r2SCAN predicts that rhombohedral Ga4SiGe3O14 in No. 166 (on the lattice of In4SiGe3O14) (remark: without LO-TO splitting) has an ω_max(Γ) of 852 cm^-1.
SevenNet-l3i5 (machine-learned potential) gives ZnHgTe2 in P3m1 (+3% biaxial strain in the (11-20) plane) a strain energy per atom of 11.45 meV atom⁻¹ and an average in-plane stress (tensile positive) of 1.838 GPa.
PBEsol gives trigonal SnSi5C6 in No. 156 a hole effective mass mh* harmonically averaged over directions of 0.612 m₀, a Voigt–Reuss–Hill shear modulus of 156.3 GPa, a polycrystalline Young's modulus (Hill) of 372.6 GPa, an elastic stiffness constant C11 of 429.6 GPa and an elastic stiffness constant C12 of 105.3 GPa.
MACE-MPA-0+D3(BJ) (machine-learned potential) gives Hf2ZrS3Se3 in P3m1 (at 1 GPa) (remark: without LO-TO splitting) an ω_max(Γ) of 323 cm^-1.
HSE12s predicts that tetragonal ZnTl2SnP4 in No. 121 has a V/N of 25 Å³/atom.
r2SCAN gives rutile HfO2 in No. 136 (-2% biaxial strain in the (001) plane) a V/N of 12 Å³/atom. Experiment gives unstrained HfO2 (P21/c) a volume of 11.53 Å³/atom (diffraction).
MVS gives cubic FeNbF6 in No. 225 (+0.5% biaxial strain in the (001) plane) a total magnetic moment per atom of 0.4 μB per atom.
GFN1-xTB (tight binding) predicts that trigonal Ga5In3P8 in No. 156 has a V/N of 24 Å³/atom.
r2SCAN predicts that tetragonal Mg2PtRhCu4 in No. 139 has a heat of formation of -0.3 eV per atom.
M06-SX gives SrCdO2 in P3121 a calculated bandgap energy of 3.0 eV.
PBEsol predicts that triclinic MnCr2Te4 in No. 2 has an electronic DOS in a window of about ±0.4 eV centered on the Fermi energy of 0.541 states/eV per atom, a Voigt–Reuss–Hill shear modulus of 26.95 GPa, a polycrystalline Young's modulus (Hill) of 68.12 GPa, a max. Γ phonon freq. (computed cell) of 226.7 cm^-1, a maximum local spin moment of 3.764 Bohr magnetons and a VRH Poisson's ratio of 0.264.
LDA predicts that monoclinic BaPbHgO2Br2 in No. 8 (remark: doubtful: it includes the strain energy of another functional's geometry) has a heat of formation of -1.7 eV per atom.
r2SCAN gives AgSc2AsSe2 in I-4m2 (+2% uniaxial strain along [100]) a strain energy per atom of 0.988 meV atom⁻¹ and a uniaxial stress (+ tensile, − compressive) of 0.565 GPa.
HSE06+D3 predicts that orthorhombic CS2 in No. 64 (at 3 GPa) has a length of lattice vector a of 5.782 Å, a unit-cell parameter b of 5.077 Å, a c lattice constant of 8.787 Å, a ρ_calc of 1.960 g/cc, a mean nearest-neighbor separation of 1.539 Å and a shortest C–X distance (X in the first shell) of 1.539 Å. Experiment gives CS2 (Cmce) a = 6.344, b = 5.524, c = 8.997 Å (single crystal, 143 K, single-crystal X-ray diffraction, on the paper's own axes). Experiment gives CS2 (Cmce) at ambient pressure a density of 1.554 g/cm³.
HSE06 predicts that Li2Sr2PAs in P-6m2 has a length of lattice vector a of 4.420 Å, a c lattice constant of 8.112 Å, a ρ_calc of 3.569 g/cc and a mean nearest-neighbor separation of 2.782 Å.
vdW-DF3-opt2 gives tetragonal TlF in No. 129 (at 0.5 GPa) a lowest optical phonon frequency at Γ (imaginary shown as negative) of 37.37 cm^-1.
PET-MAD-S 1.6 (machine-learned potential) predicts that Ga3BN2As2 in Cm has a heat of formation of -0.2 eV per atom.
LDA predicts that rhombohedral Ti3RuCN3 in No. 160 (remark: doubtful: it includes the strain energy of another functional's geometry) has a heat of formation of -1.4 eV per atom.
PBEsol gives RbYIn2I6 in R3 a bulk modulus K of 11 GPa.
AM05 gives tetragonal TaMnRu2 in No. 123 an electronic DOS in a window of about ±0.2 eV centered on the Fermi energy of 0.510 states/eV per atom, an avg. Fermi velocity vF of 3.725 10⁵ m/s, a spin polarization near the Fermi level of 54.72 % and a maximum local spin moment of 3.271 Bohr magnetons.
r2SCAN predicts that YGe3 in Pm-3m (remark: doubtful) has an avg. Fermi velocity vF of 7.704 10⁵ m/s.
r2SCAN+SOC gives tetragonal SrMgAl in No. 129 an electronic DOS in a window of about ±0.2 eV centered on the Fermi energy of 0.618 states/eV per atom.
HSE06 predicts that tetragonal MgZn4S5 in No. 82 has a calculated direct band gap of 3.597 eV.
PBEsol gives CdBiAs in P3m1 a V/N of 26 Å³/atom.
HISS+SOC gives rhombohedral Ba2RhPd in No. 160 (+1.5% uniaxial strain along [1-100]) a calculated bandgap energy of 0.0 eV.
HSE06 predicts that Zr5NbC2N4 in Amm2 has a calculated bandgap energy of 0.0 eV.
PBEsol predicts that orthorhombic Ba4SSe3 in No. 65 (+2.4% biaxial strain in the (100) plane, other dimensions held) (remark: without LO-TO splitting) has an ω_max(Γ) of 165 cm^-1.
PBEsol gives orthorhombic Ta3CN2 in No. 46 a V/N of 11 Å³/atom.
r2SCAN predicts that tetragonal TaNb3 in No. 129 has a V/N of 18 Å³/atom.
MACE-MPA-0 (machine-learned potential) predicts that hexagonal Zr6HfAl in No. 187 (on the lattice of Ti6HfAl) (remark: without LO-TO splitting) has an ω_max(Γ) of 356 cm^-1.
LDA predicts that tetragonal MgZn3O4 in No. 121 (+0.5% uniaxial strain along [100]) has a calculated bandgap energy of 1.4 eV. Experimentally, Mg0.25Zn0.75O (alloy, wurtzite, P63mc) has a band gap of 3.8 eV (film, 300 K, optical absorption).
PET-MAD-S 1.6 (machine-learned potential) gives wurtzite AlSb a V/N of 30 Å³/atom. Experimentally, AlSb (F-43m) has a volume of 28.86 Å³/atom (diffraction).